DFT results

In the lab, Ag2BaS2 (P-3m1) shows a volume of 23.97 Å³/atom (diffraction).
Q: What does PBE give for Ag2BaS2 (P-3m1)?
A: The volume is 24.6 Å³/atom.